First-principles data

Task: estimate the DFT (LDA) result for an atomically thin sheet of TiSSe in P-3m1, #164 (4 layers thick).
Answer: density of states at the Fermi level 0.268 states/eV per atom

Task: estimate the WC result for the (10-10) facet of wurtzite indium(III) arsenide in P63mc, #186 (14.9 Å thick film).
Answer: ionization potential 4.85 eV
As measured, InAs (F-43m) has an ionisation energy of 5.42 eV.

Task: estimate the DFT-PBEsol result for a (110) surface slab of RuNiAl2 (thickness ~10 Å, Co replacing the outermost Al atoms).
Answer: average distance from each atom to its closest neighbor 2.443 Å, thickness d from the bottommost to the topmost atom 8.246 Å and substituent–host NN distance in the slab 2.418 Å

Q: What does DFT-PBE give for the (110) facet of CoFe in Pm-3m, #221 (7.7 Å thick film) (remark: doubtful: the cells may differ in a second way, such as a distortion that only some of them made, so their differences needn't come from the stated change)?
A: The DOS within ~0.2 eV of EF is 2.836 states/eV per atom.

Q: What does DFT-r2SCAN give for the (010) facet of ordered Hf0.5Ti0.5N in C2/m, #12 (6.1 Å thick film)?
A: The DOS within ~0.2 eV of EF is 0.430 states/eV per atom.

Q: What does DFT-PBEsol give for an aluminum dopant on a beryllium site in BeLa3PS4 in P-43m, #215 (site fraction 1/4)?
A: The energy of substitution is 0.79 eV.

Q: What does DFT-r2SCAN give for the (11-20) facet of Sn2Pb3Si3 in P3m1, #156 (6.6 Å thick film)?
A: The DOS within ~0.2 eV of EF is 0.262 states/eV per atom.

Q: What does DFT-PBE give for the (11-20) facet of PbCdSSe in P3m1, #156 (4.1 Å thick film)?
A: The electron affinity χ is 4.38 eV.

Q: What does rev-vdW-DF2 give for a tungsten dopant on a tantalum site in ordered Ta0.25Nb0.75N in P-6m2, #187 (site fraction 1/4)?
A: The DOS within ~0.4 eV of EF is 0.090 states/eV per atom.

Q: What does DFT-PBEsol give for the neutral magnesium vacancy (site 2 of 2) in MgZn2O3 in P3m1, #156 (36-site supercell, all Δμ = 0 relative to the elemental phases)?
A: The formation energy is 8.47 eV.

Task: estimate the DFT (LDA) result for the (100) surface of Ga3PSb2 in Imm2 (4.2 Å film) (remark: doubtful: it includes the strain energy of another functional's geometry).
Answer: E_surf 0.60 J m-2

Task: estimate the HSE06@PBE result for a neutral nitrogen-on-bromine antisite in ZnN4H8Br2 in C2/m, #12 (cell size N_atoms = 30).
Answer: calculated maximum bandgap in the neighbourhood of the Fermi energy 3.246 eV, calculated HOMO-LUMO gap 3.246 eV, total spin magnetic moment of the cell 2 μ_B and largest single-site spin moment (m_max) 0.635 μ_B

Q: What does WC give for a germanium dopant on a bismuth site (site 2 of 2) in PbBi2SnO6 in R3, #146 (site fraction 1/8) (remark: doubtful: it includes the strain energy of another functional's geometry)?
A: The energy of substitution is 0.65 eV.

Q: What does PET-OMat-S (machine-learned potential) give for WMo5 in P2/m, #10?
A: The formation energy per atom is 0.00 eV/atom.

Q: What does r2SCAN+D3(BJ) give for an atomically thin sheet of ZrSSe in C2/m, #12 (2 layers thick)?
A: The electron effective mass m* is 0.59 mₑ.

Q: What does r2SCAN+D3(BJ)-ATM give for Sb substituting for Cd in CdZnTe2 in R3m (1 in 7) (remark: doubtful)?
A: The energy of substitution is 2.88 eV.

Q: What does DFT-HSE06 give for the (11-20) surface of MgZnO2 in P3m1 (8.2 Å film)?
A: The calculated direct gap Eg,dir is 3.802 eV.
Measurements on MgZnO2 (alloy, P63mc) find a band gap of 4.5 eV (film).

Task: estimate the PBE0@PBE result for PbSiC2 in P3m1, #156.
Answer: calculated maximum bandgap in the neighbourhood of the Fermi energy 1.697 eV and calculated HOMO-LUMO gap 1.697 eV

Q: What does DFT-PBEsol give for the (110) surface of Hf4TiN5 in I4/mmm (8.9 Å film)?
A: The average distance from each atom to its closest neighbor is 2.130 Å, the geometric slab thickness excluding atomic radii is 6.827 Å and the minimum nearest-neighbour distance is 2.018 Å.

Task: estimate the DFT-PBE result for a bismuth dopant on a scandium site in LuSc2F9 in Cmmm, #65 (site fraction 1/4).
Answer: calculated maximum bandgap in the neighbourhood of the Fermi energy 5.602 eV and calculated HOMO-LUMO gap 5.602 eV

Task: estimate the MACE-MPA-0 (machine-learned potential) result for the (11-20) surface of HfMoN2 in P-6m2 (8.9 Å film).
Answer: E_surf 1.12 J m-2

Task: estimate the DFT-PBEsol result for Li2Fe3VO8 in P63mc, #186 (remark: doubtful).
Answer: DOS within ~0.4 eV of EF 0.598 states/eV per atom, spin polarization P close to the Fermi level -82.23 % and largest single-site spin moment (m_max) 1.129 μ_B

Q: What does DFT-PBEsol give for InBP2 in R3m?
A: The DOS within ~0.4 eV of EF is 0.115 states/eV per atom.

Q: What does PBE+D3 give for the (100) facet of Ga3N2As in I-4m2, #119 (7.0 Å thick film) (remark: doubtful: it includes the strain energy of another functional's geometry)?
A: The E_surf is 0.93 J m-2.

Q: What does DFT-PBEsol give for the (010) facet of wurtzite-derived zinc silicon nitride (15.6 Å thick film)?
A: The ionization potential is 6.12 eV.

Task: estimate the SCAN result for the (100) surface of BaH2 in Pnma (16.6 Å film).
Answer: ionization potential 4.98 eV

Task: estimate the optB88-vdW result for a sheet of Ti2CO2 in I-4m2 (3 layers).
Answer: electron affinity χ 5.98 eV

Q: What does PBE0 give for Sc2AlInN4 in Pmm2?
A: The calculated band gap is 3.04 eV.

Task: estimate the r2SCAN+rVV10 result for YPtSb in F-43m.
Answer: bulk elastic modulus 111 GPa

Task: estimate the DFT-PBE result for the (11-20) surface of PtSeTe in P3m1 (7.9 Å film).
Answer: work function φ 4.98 eV

Task: estimate the HSE03 result for TlBiSe2 (thallium bismuth diselenide) in R-3m, #166.
Answer: calculated band gap 0.53 eV

Q: What does PET-MAD-S 1.6 (machine-learned potential) give for V3Sb2 in R-3m?
A: The volume per atom is 17.8 Å^3/atom.